Calculated properties

crystal	space group	case	functional	remark	result	experimental value
As$_8$Te$_9$	R$\bar{3}$m	-1.5% (0001) biaxial strain	PBE+D4	-	density of states within about 0.4 eV of the Fermi level 0.187 states/eV per atom	-
NaLaTiTaO$_6$	F$\bar{4}$3m	-	PBEsol	doubtful	density of states within about 0.2 eV of the Fermi level 0.215 states/eV per atom	-
La2BiAlO6	P-6m2	-	mBJ	-	hole mass (harmonic mean over directions) 1.134 m_e	-
RhCu$_3$	Cmmm	-	LDA	-	density of states within about 0.2 eV of the Fermi level 0.717 states/eV per atom; mean Fermi velocity 3.913 10⁵ m/s	-
AlInGa6Sb6As2	Imm2	-1.6% uniaxial strain along [010]	PET-OMat-S+D3(BJ) (machine-learned potential)	-	energy relative to the unstrained cell 1.729 meV/atom; uniaxial stress, positive in tension -1.240 GPa	-
La5YO9	R3	+2.4% biaxial strain in the (0001) plane	PBE	-	computed smallest direct gap 3.888 eV	-
ordered Sc$_{0.5}$In$_{0.5}$N	P4/mmm	uniaxial strain ε = +1.5% along [001]	MS2	-	volume 12.2 Å³ per atom	-
YAlN$_2$	P3m1	-	SevenNet-0 (machine-learned potential)	-	shear modulus (Hill average) 30.74 GPa; Young's modulus (Hill average) 84.81 GPa; elastic constant C11 162.2 GPa; elastic constant C12 79.58 GPa; elastic constant C13 98.04 GPa; elastic constant C33 188.2 GPa	-
KF	Fm$\bar{3}$m	under 2.5 GPa	r2SCAN	-	volume 17.7 Å³ per atom	KF (Fm-3m) at ambient pressure: volume 19.11 Å³/atom (diffraction)
Ga$_6$P$_2$AsSb$_3$	Pmm2	-	PET-OMAD-S (machine-learned potential)	without LO-TO splitting	highest zone-center phonon frequency 325 cm⁻¹	-
ordered Na$_{0.5}$Li$_{2.5}$As	P3m1	-	PBEsol	without LO-TO splitting	highest zone-center phonon frequency 424 cm⁻¹	-
EuSrTi$_2$O$_6$	P4/mmm	-	PBEsol	doubtful	density of states within about 0.2 eV of the Fermi level 0.623 states/eV per atom; spin polarisation near the Fermi level 71.43 %	-
ordered W$_{0.5}$Mo$_{0.5}$	R$\bar{3}$m	-	revTPSS	doubtful: it includes the strain energy of another functional's geometry	energy relative to the Cmmm order -0.695 meV/atom	-
HfSnO4	P21/c	-	LDA	-	computed smallest direct gap 2.488 eV	-
NiO	Fm-3m	+1.6% biaxial strain in the (110) plane	PBEsol	not the ground state	density of states within about 0.2 eV of the Fermi level 0.729 states/eV per atom; mean Fermi velocity 2.904 10⁵ m/s; spin polarisation near the Fermi level -7.09 %; largest spin moment on one atom 1.357 μB	unstrained NiO (rhombohedrally distorted rocksalt, antiferromagnetic, Fm-3m): ordered moment 1.9 μB (for Ni, 7.7 K, neutron powder diffraction)
GdB$_6$	Pm$\bar{3}$m	-	PBE	-	net magnetic moment 0.97 μB per atom	-
ScIn$_3$Al$_2$N$_6$	P3m1	-	LDA	-	mean electron effective mass 0.18 electron masses	-
Sc2Ge2S5	-	sheet	PBEsol	-	electron affinity 5.09 eV	-
NiAs-type CrTe	P6$_3$/mmc	+0.75% shear deformation between [11$\bar{2}$0] and [0001]	LDA	-	density of states within about 0.2 eV of the Fermi level 0.737 states/eV per atom; mean Fermi velocity 3.737 10⁵ m/s; spin polarisation near the Fermi level 37.68 %; largest spin moment on one atom 3.377 μB; energy relative to the unstrained cell 0.200 meV/atom; shear stress 0.412 GPa	unstrained CrTe (NiAs type, P63/mmc): ordered moment 2.45 μB (for Cr)
GaBi	P6$_3$mc	fixed GaSb cell	PBEsol	-	computed band gap 0.00 eV	-
ordered AlP$_{0.5}$As$_{0.5}$	P3m1	uniaxial strain ε = -1% along [0001]	PBEsol	-	computed smallest direct gap 1.802 eV	-
Ag$_5$PS$_4$I$_2$	Amm2	+1% (001) biaxial strain	HSE06@PBE	-	computed smallest direct gap 2.405 eV	-
SiSn	P63mc	+1% biaxial strain in the (0001) plane, other dimensions held	PBE	without LO-TO splitting	highest zone-center phonon frequency 329 cm⁻¹	-
CsHClF	Ima2	-	GW (G₀W₀@PBEsol)	-	computed band gap 8.19 eV	-
ordered PtGe$_{0.5}$Si$_{0.5}$	P2$_1$/m	-1.5% (010) biaxial strain	MS2	-	density of states within about 0.2 eV of the Fermi level 0.238 states/eV per atom	-
FeCoNi$_2$	Cm	-	PBE	-	density of states within about 0.2 eV of the Fermi level 0.823 states/eV per atom; mean Fermi velocity 3.124 10⁵ m/s; spin polarisation near the Fermi level -62.91 %; largest spin moment on one atom 2.685 μB	-
ordered Mg$_{0.5}$Zn$_{0.5}$Se	P3m1	-	PBEsol	-	mean electron effective mass 0.13 electron masses	-
ZnAl$_2$O$_4$	Pnma	-	PBE	-	formation energy -2.48 eV per atom	ZnAl2O4 (cubic, Fd-3m): formation enthalpy -2067 kJ/mol
Hf3NbFe8	P3m1	-	SevenNet-l3i5 (machine-learned potential)	-	volume 13.9 Å³ per atom	-
NaGeI$_3$	R3m	-	HSE06@PBE	-	computed band gap 1.45 eV	-
ScGa$_2$AlO$_6$	Cm	under 5 GPa	GLLB-SC	-	mean electron effective mass 0.39 electron masses	-
ScNbO$_4$	P$\bar{4}$m2	under 12 GPa	HSE06	-	computed smallest direct gap 3.732 eV	ScNbO4 (P2/c): optical gap 4.8 eV (from a fit with excitons, not a Tauc plot, at room temperature, by diffuse reflectance, on a powder)